r2SCAN run on LiVF6 [C2/m] (remark: doubtful: two programs disagree under PBEsol) finished: lattice constant a = 8.963 Å, lattice constant c = 5.159 Å
r2SCAN run on cuprite (Cu2O), under an applied pressure of 2 GPa finished: lattice constant a = 4.225 Å, density = 6.303 g/cm³, mean distance to the nearest neighbour = 1.829 Å, shortest distance from Cu to its first shell of neighbours = 1.829 Å, longest distance from Cu to its first shell of neighbours = 1.829 Å, change in volume = -1.504 %; vs measured: Cu2O (cubic, Pn-3m) at ambient pressure: a = 4.26 Å; Cu2O (cuprite, Pn-3m) at ambient pressure: density = 6.1047 g/cm³ (299 K, X-ray density)
PBEsol run on Cs2AuBr [Fm-3m] finished: lattice constant a = 8.442 Å, density = 5.991 g/cm³, mean distance to the nearest neighbour = 3.656 Å
HSE06 run on BaCa3Te4 [P4/mmm], under an applied pressure of 2 GPa finished: lattice constant a = 4.591 Å, lattice constant c = 12.86 Å, density = 4.703 g/cm³, mean distance to the nearest neighbour = 3.144 Å, mean distance from the Te site to its 6 nearest neighbours = 3.236 Å
HSE06 run on Cu2AlBS4 [I-4], (001) biaxial strain, ε = +0.8% finished: lattice constant a = 5.209 Å, lattice constant c = 9.720 Å, density = 3.691 g/cm³, mean distance to the nearest neighbour = 2.079 Å, shortest distance from Cu to its first shell of neighbours = 2.298 Å, longest distance from Cu to its first shell of neighbours = 2.365 Å
r2SCAN run on CaAs2 [P2_1/m] finished: lattice constant a = 4.433 Å, lattice constant b = 3.759 Å, lattice constant c = 8.440 Å, density = 4.536 g/cm³, mean distance to the nearest neighbour = 2.693 Å, β of the conventional cell = 98.64 °
r2SCAN run on K2Na2SnO4 [C2/m] finished: lattice constant a = 12.38 Å, lattice constant b = 3.405 Å, lattice constant c = 8.579 Å, density = 3.564 g/cm³, mean distance to the nearest neighbour = 2.249 Å, β of the conventional cell = 127.7 °
r2SCAN run on Sn2GeSi9 [P3m1], under uniaxial strain of +1.2% in the [0001] direction finished: lattice constant a = 3.960 Å, lattice constant c = 20.05 Å, density = 3.432 g/cm³, mean distance to the nearest neighbour = 2.420 Å, shortest distance from Sn to its first shell of neighbours = 2.516 Å, longest distance from Sn to its first shell of neighbours = 2.625 Å
HSE06+D3 run on In2Ga2S3Se [P3m1], under an applied pressure of 4.5 GPa finished: lattice constant a = 3.668 Å, lattice constant c = 15.33 Å, density = 5.059 g/cm³, mean distance to the nearest neighbour = 2.422 Å, shortest distance from Ga to its first shell of neighbours = 2.339 Å, longest distance from Ga to its first shell of neighbours = 2.418 Å
r2SCAN run on Zr3ZnIn2 [P4/mmm] finished: lattice constant a = 3.127 Å, lattice constant c = 12.72 Å, density = 7.594 g/cm³, mean distance to the nearest neighbour = 3.010 Å, mean distance from Zr to its 12 nearest neighbours = 3.086 Å
r2SCAN+rVV10 run on HfSn3S7Se [P3m1] finished: lattice constant a = 3.673 Å, lattice constant c = 23.93 Å, density = 4.977 g/cm³, mean distance to the nearest neighbour = 2.577 Å
PBEsol run on InHBr [Immm] finished: lattice constant a = 4.332 Å, lattice constant b = 4.705 Å, density = 4.158 g/cm³, mean distance to the nearest neighbour = 2.237 Å
HSE06 run on SrO2 [Immm], under uniaxial strain of +2% in the [100] direction finished: lattice constant a = 4.293 Å, lattice constant b = 4.403 Å, lattice constant c = 4.890 Å, density = 4.298 g/cm³, mean distance to the nearest neighbour = 1.840 Å, shortest distance from O to its first shell of neighbours = 1.483 Å; vs measured: unstrained SrO2 (tetragonal, I4/mmm): density = 4.78 g/cm³ (298 K)
r2SCAN run on KGaSi [P63/mmc] finished: lattice constant a = 4.150 Å, lattice constant c = 10.87 Å, density = 2.805 g/cm³, mean distance to the nearest neighbour = 2.805 Å
r2SCAN run on Ge2Sn4Se5Te [P3m1], (11-20) biaxial strain, ε = -1% finished: lattice constant a = 4.140 Å, lattice constant c = 21.61 Å, density = 5.870 g/cm³, mean distance to the nearest neighbour = 2.801 Å, shortest distance from Ge to its first shell of neighbours = 2.701 Å, longest distance from Ge to its first shell of neighbours = 3.112 Å
r2SCAN run on Mg2Pd2Al [Immm], under uniaxial strain of +0.5% in the [001] direction finished: lattice constant a = 4.012 Å, lattice constant b = 5.538 Å, lattice constant c = 7.820 Å, density = 5.513 g/cm³, mean distance to the nearest neighbour = 2.588 Å, shortest distance from Al to its first shell of neighbours = 2.460 Å
PBEsol run on MgZr2 [C2/m] finished: lattice constant a = 5.508 Å, lattice constant b = 3.196 Å, lattice constant c = 7.943 Å, density = 5.050 g/cm³, mean distance to the nearest neighbour = 3.097 Å, mean distance from Zr to its 12 nearest neighbours = 3.163 Å
r2SCAN run on K4CdAs2 [R-3m], under an applied pressure of 6 GPa finished: lattice constant a = 5.335 Å, lattice constant c = 26.12 Å, density = 3.239 g/cm³, mean distance to the nearest neighbour = 2.829 Å, shortest distance from Cd to its first shell of neighbours = 2.416 Å, longest distance from Cd to its first shell of neighbours = 2.416 Å; vs measured: K4CdAs2 (R-3m) at ambient pressure: a = 5.797, c = 27.724 Å (diffraction structure determination)
r2SCAN run on NiAgIn4 [P4/mmm], under an applied pressure of 6 GPa finished: lattice constant a = 4.323 Å, lattice constant c = 6.484 Å, density = 8.575 g/cm³, mean distance to the nearest neighbour = 2.650 Å, shortest distance from Ni to its first shell of neighbours = 2.623 Å, longest distance from Ni to its first shell of neighbours = 2.623 Å
PBEsol run on Sr2Ag6AlGa3 [P-6m2] finished: lattice constant a = 5.728 Å, lattice constant c = 8.506 Å, density = 7.272 g/cm³, mean distance to the nearest neighbour = 2.791 Å
r2SCAN run on CdMg3S2Te2 [Pm], (001) biaxial strain, ε = -0.75% finished: lattice constant a = 7.410 Å, lattice constant b = 4.282 Å, lattice constant c = 7.522 Å, density = 3.717 g/cm³, mean distance to the nearest neighbour = 2.541 Å, shortest distance from Te to its first shell of neighbours = 2.717 Å
r2SCAN run on TaVCu6Zn4 [I4/mmm], under an applied pressure of 5 GPa finished: lattice constant a = 3.715 Å, lattice constant c = 21.62 Å, density = 9.738 g/cm³, mean distance to the nearest neighbour = 2.556 Å, shortest distance from Cu to its first shell of neighbours = 2.541 Å, longest distance from Cu to its first shell of neighbours = 2.676 Å
r2SCAN run on LiInSSe [I2_12_12_1], under uniaxial strain of +3% in the [100] direction finished: lattice constant a = 5.958 Å, lattice constant b = 5.863 Å, lattice constant c = 11.32 Å, density = 3.911 g/cm³, mean distance to the nearest neighbour = 2.495 Å, shortest distance from Se to its first shell of neighbours = 2.562 Å
r2SCAN run on rutile (TiO2) finished: lattice constant a = 4.597 Å, lattice constant c = 2.954 Å, density = 4.250 g/cm³, mean distance to the nearest neighbour = 1.948 Å; vs measured: a = 4.594, c = 2.959 Å (rutile), density = 4.26 g/cm³ (rutile, specific gravity)
HSE06+D3 run on Mg2CdI6 [C2/m] finished: lattice constant a = 18.65 Å, lattice constant b = 4.194 Å, lattice constant c = 8.617 Å, density = 4.711 g/cm³, mean distance to the nearest neighbour = 2.926 Å, β of the conventional cell = 105.2 °
r2SCAN run on Zr2Ti3Ir [R-3m] finished: lattice constant a = 5.594 Å, lattice constant c = 12.17 Å, density = 7.830 g/cm³, mean distance to the nearest neighbour = 2.732 Å
r2SCAN run on NbRhCu4 [F-43m] finished: lattice constant a = 6.722 Å, density = 9.839 g/cm³, mean distance to the nearest neighbour = 2.508 Å, shortest distance from Rh to its first shell of neighbours = 2.786 Å, longest distance from Rh to its first shell of neighbours = 2.911 Å
HSE06 run on SrAg2S2 [I4_1/amd], under uniaxial strain of +2% in the [110] direction finished: lattice constant a = 6.197 Å, lattice constant c = 12.77 Å, density = 4.980 g/cm³, mean distance to the nearest neighbour = 2.503 Å, shortest distance from S to its first shell of neighbours = 2.385 Å, longest distance from S to its first shell of neighbours = 2.385 Å
r2SCAN run on ZnIr2Se4 [Fd-3m] finished: lattice constant a = 10.50 Å, density = 8.787 g/cm³, mean distance to the nearest neighbour = 2.497 Å
r2SCAN run on SrSbO2Cl [Cmcm] finished: lattice constant a = 5.674 Å, lattice constant b = 12.15 Å, lattice constant c = 5.458 Å, density = 4.885 g/cm³, mean distance to the nearest neighbour = 2.378 Å, mean distance from Sr to its 4 nearest neighbours = 2.547 Å
r2SCAN run on Pd5Pt [P4/mmm] finished: lattice constant a = 2.765 Å, lattice constant c = 11.75 Å, density = 13.44 g/cm³, mean distance to the nearest neighbour = 2.764 Å
r2SCAN run on MgV2S6 [C2/m], (001) biaxial strain, ε = -1.5% finished: lattice constant a = 11.62 Å, lattice constant b = 4.131 Å, lattice constant c = 8.610 Å, density = 2.595 g/cm³, mean distance to the nearest neighbour = 2.189 Å, shortest distance from S to its first shell of neighbours = 2.062 Å